Simulation summary

N in Immm, at 1.5 GPa by HSE06+D3 (remark: doubtful: two programs disagree under rev-vdW-DF2) => hole mass (harmonic mean over directions) 4.237 m_e
KAuCl4 in C2/c, on the lattice of RbAuCl4 by HSE06 => calculated band gap 3.21 eV
rock-salt yttrium nitride in Fm-3m, #225 by PET-MAD-S 1.6 (machine-learned potential) => bulk modulus 149 GPa
Ni2EuLaO6 in P4/mmm, #123 by MACE-MPA-0 (machine-learned potential) => volume 11.5 Å³/atom
tetragonal strontium titanate, +0.75% (110) biaxial strain by PBEsol => volume 11.9 Å³/atom [observed: unstrained SrTiO3 (I4/mcm): volume 11.84 Å³/atom (diffraction)]
Zr5Fe in C2/m by SevenNet-l3i5 (machine-learned potential) => shear modulus (Hill average) 16.50 GPa, Young's modulus (Hill average) 46.61 GPa, Poisson's ratio (Hill average) 0.412, longitudinal speed of sound in a polycrystal 4.064 km/s, transverse speed of sound in a polycrystal 1.570 km/s, elastic Debye temperature 191.6 K
IrGa6TeSe in P-62c, #190 by r2SCAN => formation energy -0.13 eV/atom
LiO in F-43m by r2SCAN => density 1.829 g/cm³, mean distance to the nearest neighbour 1.891 Å, lattice constant a 4.367 Å, shortest distance from Li to another atom 1.891 Å [observed: LiO (P63/mmc): density 2.26 g/cm³]
ordered Sr0.25Ca0.75S in Cmmm, #65 by r2SCAN (remark: doubtful) => electron effective mass 0.42 m_e
GaAg2CuLa4 in R-3m, #166 by r2SCAN => volume 26.7 Å³/atom
ordered BeAg2Si0.5Ge0.5Se4 in Amm2, #38 by MS1 => formation energy -0.31 eV/atom
cubic Laves phase Co2Hf by v2-sregTM => density of states within about 0.2 eV of the Fermi level 0.812 states/eV per atom, spin polarisation near the Fermi level -33.40 %, largest spin moment on one atom 1.094 μB
La4Ni4Ge2AsP in Imm2, +0.8% uniaxial strain along [010] by PET-MAD-S 1.6 (machine-learned potential) => volume 20.5 Å³/atom
CoCsC4O4 in I-4, #82 by DD-r2SCANH => calculated smallest direct gap 6.964 eV
Zn3Be2S3Te2 in R3m, #160 by PBEsol => volume 20.5 Å³/atom
Sc2CI2 in R-3m, started as C2/m by SevenNet-l3i5+D3(BJ) (machine-learned potential) => shear modulus (Hill average) 25.63 GPa, Young's modulus (Hill average) 67.29 GPa, energy relative to the P-3m1 structure -1.21 meV/atom, Poisson's ratio (Hill average) 0.313
SnCr4S8 in F-43m, #216, noncoplanar tetrahedral spin state by LDA => largest spin moment on one atom 2.368 μB, energy relative to the parallel start 20.55 meV per Cr atom
HfSbO4 in C2/m, #12 by r2SCAN+D3(BJ) => calculated band gap 0.00 eV
Cu2PtIr3 in P4mm, #99 by SevenNet-l3i5 (machine-learned potential) => shear modulus (Hill average) 59.61 GPa, Young's modulus (Hill average) 160.7 GPa, elastic constant C11 303.8 GPa, elastic constant C12 122.4 GPa, elastic constant C13 158.2 GPa, elastic constant C33 170.7 GPa
Sc2Sr2O5 in P4/mmm, #123, lattice parameters set to Sr2Lu2O5 values by HISS => calculated band gap 4.05 eV
IrTi5 in Cmmm, #65 by r2SCAN+D3(BJ)-ATM => density of states within about 0.2 eV of the Fermi level 1.457 states/eV per atom, energy relative to the C2/m structure 10.37 meV/atom
Nb3VAu2 in P-1 by HISS (remark: doubtful: it includes the strain energy of another functional's geometry) => energy relative to the Amm2 order 5.097 meV/atom
Hf4TiN4 in I4/m by PBEsol+DMFT => calculated band gap 0.00 eV
C8H10P2 in P21/c, #14, under 4 GPa by r2SCAN+D3(BJ)-ATM => calculated smallest direct gap 3.268 eV